{"formula": "Rb₂LiIrBr₆", "sg": "P-3m1", "xc": "PET-OMat-S (machine-learned potential)", "volume [Å³/atom]": 33}
{"formula": "rock salt aluminum arsenide", "xc": "rev-vdW-DF2", "density of states within about 0.4 eV of the Fermi level [states/eV per atom]": 0.391}
{"formula": "Ta₃Pt", "sg": "Pm-3n", "xc": "DFT (r2SCAN)", "density [g/cm³]": 17.74, "mean distance to the nearest neighbour [Å]": 2.661, "lattice constant a [Å]": 5.169, "mean distance from the Ta site to its 14 nearest neighbours [Å]": 3.004}
{"formula": "ordered Cs₀.₅Rb₀.₅H", "sg": "R3m", "xc": "DFT (PBEsol)", "remark": "without LO-TO splitting", "top optical phonon [cm-1]": 728}
{"formula": "ordered Ga₀.₄Al₀.₆N", "sg": "Imm2", "xc": "rMGGAC", "remark": "doubtful: the run may have ended in a false, metastable or unconverged electronic or spin state", "calculated band gap [eV]": 4.0, "measured": "Ga0.4Al0.6N (alloy, wurtzite, P63mc): band gap = 4.72 eV (film, 295 K, optical transmission)"}
{"formula": "Ba₂Mg₂O₂SeTe", "sg": "P3m1", "xc": "DFT (PBEsol)", "static permittivity": 10}
{"formula": "GeAsSe", "sg": "Pnna", "case": "uniaxial strain ε = +2.25% along [010]", "xc": "PET-OMat-S+D3(BJ) (machine-learned potential)", "lowest optical phonon at the zone centre (negative if imaginary) [cm⁻¹]": 18.44}
{"formula": "rock salt zinc sulfide", "sg": "Fm-3m", "xc": "WC", "volume [Å³/atom]": 16, "measured": "ZnS (P63mc): volume = 19.81 Å³/atom (diffraction)"}
{"formula": "manganese hexafluorotitanate", "sg": "Fm-3m", "case": "+2% [111] uniaxial strain, lateral dimensions fixed", "xc": "PBEsol+U", "largest spin moment on one atom [μB]": 4.275, "energy relative to the unstrained cell [meV/atom]": 1.673, "uniaxial stress, positive in tension [GPa]": 1.779}
{"formula": "CaFe₂Al₃", "sg": "P4/mmm", "xc": "TM", "volume [Å³/atom]": 16}
{"formula": "BaCe2Se3", "sg": "P-3m1", "xc": "MACE-MPA-0 (machine-learned potential)", "lowest optical phonon at the zone centre (negative if imaginary) [cm⁻¹]": 73.83}
{"formula": "BaGa₂Se₂Te₂", "sg": "Cccm", "xc": "hybrid DFT (HSE06)", "calculated band gap [eV]": 1.9}
{"formula": "LaInCN2O2", "sg": "P3m1", "xc": "DFT (PBEsol)", "lowest optical phonon at the zone centre (negative if imaginary) [cm⁻¹]": 83.16, "mean electronic relative permittivity": 4.870, "long-wavelength refractive index (mean over directions)": 2.207, "birefringence (extraordinary less ordinary index)": 0.363}
{"formula": "SrSiF6", "sg": "R-3", "xc": "RPA@r²SCAN", "energy of formation [eV/atom]": -3.7}
{"formula": "ordered Mg₀.₂₅Zn₀.₇₅S₀.₇₅Te₀.₂₅", "sg": "P3m1", "case": "lattice parameters set to CdZn₃S₃Te values", "xc": "GW (G0W0@HSE06)", "calculated smallest direct gap [eV]": 1.634}
{"formula": "Ca2Nb2O7", "sg": "Cmc21", "case": "on the lattice of Sr2Nb2O7", "xc": "DFT (PBEsol)", "remark": "without LO-TO splitting", "top optical phonon [cm-1]": 851}